Computed values

Crystal & Symmetry & Case & Method & Average volume per atom [Å3/atom] & measured \\
\hline
Ni4AlSi & P-6m2 & - & PBEsol & 10.9 & - \\
anatase titanium dioxide & I4$_{1}$/amd, #141 & +1% biaxial strain in the (001) plane & PET-OMat-S (machine-learned potential) & 11.8 & unstrained TiO2 (I41/amd): volume 11.35 Å³/atom (298 K, diffraction) \\
ordered Sn$_{0.25}$Ge$_{0.75}$ & P6$_{3}$mc, #186 & +3% uniaxial strain along [0001] & GFN1-xTB (tight binding) & 26.5 & - \\
Ga4C & R-3m & - & r²SCAN & 15.4 & - \\
molybdenum rhenium sulfide (MoReS$_{4}$) & Cm, #8 & +0.5% biaxial strain in the (100) plane & PBE+D3(BJ) & 17.2 & - \\
bismuth aluminum oxide (BiAlO$_{3}$) & R3m, #160 & - & LDA & 10.6 & - \\
titanium yttrium scandium oxide (Ti$_{2}$YScO$_{6}$) & P3m1, #156 & at 6 GPa & PBE & 11.0 & - \\
beta-TaNO & P2$_{1}$/c, #14 & -2.4% uniaxial strain along [001] & PBE & 10.8 & unstrained TaNO (P21/c): volume 10.76 Å³/atom (diffraction) \\
LuMg$_{3}$ intermetallic & Pm$\bar{3}$m, #221 & - & PBEsol & 23.9 & - \\
TiHfCN & P4/mmm, #123 & +1.6% uniaxial strain along [001] & PET-OMAD-S (machine-learned potential) & 11.0 & - \\
indium gallium aluminum oxide (In$_{2}$GaAlO$_{6}$) & P$\bar{6}$m2, #187 & +2% biaxial strain in the (0001) plane & MACE-MPA-0 (machine-learned potential) & 11.9 & - \\
marcasite-type nickel diantimonide & - & -1% biaxial strain in the (010) plane & LDA & 20.0 & unstrained NiSb2 (Pnnm): volume 19.00 Å³/atom (diffraction) \\
GeSb$_{2}$Se$_{2}$Te$_{2}$ & R3m, #160 & - & rVV10 & 30.0 & - \\
Ba2SnTiO6 & Amm2 & - & PBEsol & 13.4 & - \\
ordered Mg$_{7}$Al$_{0.5}$Ga$_{0.5}$ & P$\bar{6}$m2, #187 & - & PET-MAD-S 1.6 (machine-learned potential) & 21.6 & - \\
BaSi$_{6}$N$_{8}$ & Imm2, #44 & +1% biaxial strain in the (100) plane & MACE-MPA-0 (machine-learned potential) & 12.5 & - \\
GeInSbS$_{4}$ & R3m, #160 & - & rev-vdW-DF2 & 22.6 & - \\
Mg2ZrTiO6 & Fm-3m & - & PBEsol & 12.2 & - \\
B31 nickel monosilicide & - & at 1.5 GPa & SevenNet-l3i5 (machine-learned potential) & 12.1 & NiSi (Pnma) at ambient pressure: volume 12.10 Å³/atom (diffraction) \\
B$_{2}$NAs & P$\bar{4}$m2, #115 & -0.5% uniaxial strain along [001] & WC & 9.5 & - \\
zirconium silicate & Cmmm, #65 & at 3 GPa & PBEsol & 10.1 & ZrSiO4 (I41/amd) at ambient pressure: volume 10.94 Å³/atom (diffraction) \\
Sn$_{3}$PO$_{4}$F$_{3}$ & R3, #146 & +0.5% biaxial strain in the (0001) plane & LDA & 16.1 & unstrained Sn3PO4F3 (R3): volume 17.34 Å³/atom (diffraction) \\
ZrSSe & P3m1, #156 & - & rev-vdW-DF2 & 23.8 & - \\
cesium copper scandium chloride (Cs$_{2}$CuScCl$_{6}$) & P$\bar{3}$m1, #164 & -0.5% biaxial strain in the (11-20) plane & SevenNet-l3i5 (machine-learned potential) & 29.7 & - \\
calcite-type GaBO3 & R-3c & -1% uniaxial strain along [1-100] & PBEsol & 8.6 & unstrained GaBO3 (R-3c): volume 8.53 Å³/atom (100 K, diffraction) \\
Co2FeCd & P4/mmm & - & MACE-MPA-0 (machine-learned potential) & 13.5 & - \\
ordered W$_{0.875}$Mo$_{0.125}$ & C2/m, #12 & -1.2% biaxial strain in the (001) plane & PBEsol & 15.4 & - \\
zinc-blende Sn$_{0.5}$Ge$_{0.5}$ & - & at 6 GPa & CHGNet 0.3.0 (machine-learned potential) & 26.8 & - \\
Ni$_{2}$In$_{3}$ intermetallic & P$\bar{3}$m1, #164 & - & PBE & 18.3 & volume 17.65 Å³/atom (diffraction) \\
niobium dioxide & I4$_{1}$/amd, #141 & - & LDA & 11.4 & NbO2 (I41/a): volume 11.68 Å³/atom (diffraction) \\
Ta$_{2}$GeC & Immm, #71 & - & PET-OMAD-S (machine-learned potential) & 14.6 & - \\
La$_{2}$Zn$_{17}$ intermetallic & R$\bar{3}$m, #166 & - & PBE & 16.9 & volume 16.89 Å³/atom (diffraction) \\